TiFeCoSi (F-43m): theory against experiment

Net moment. Calculations give 0.25 μB/atom with WC, 0.25 μB/atom with vdW-DF-cx, 0.25 μB/atom with DFT (PBEsol), 0.25 μB/atom with MS-B86bl, 0.25 μB/atom with DFT (PBE), 0.25 μB/atom with vdW-DF, 0.25 μB/atom with LAK, 0 μB/atom with r2SCAN meta-GGA, 0.25 μB/atom with PBEsol+SOC, 0.25 μB/atom with OFR2, 0.25 μB/atom with BEEF-vdW, 0.25 μB/atom with optB86b-vdW, 0.245 μB/atom with BLYP and 0.25 μB/atom with r2SCAN+SOC. In the lab it is 0.3108 μB (saturation moment per atom, magnetometry).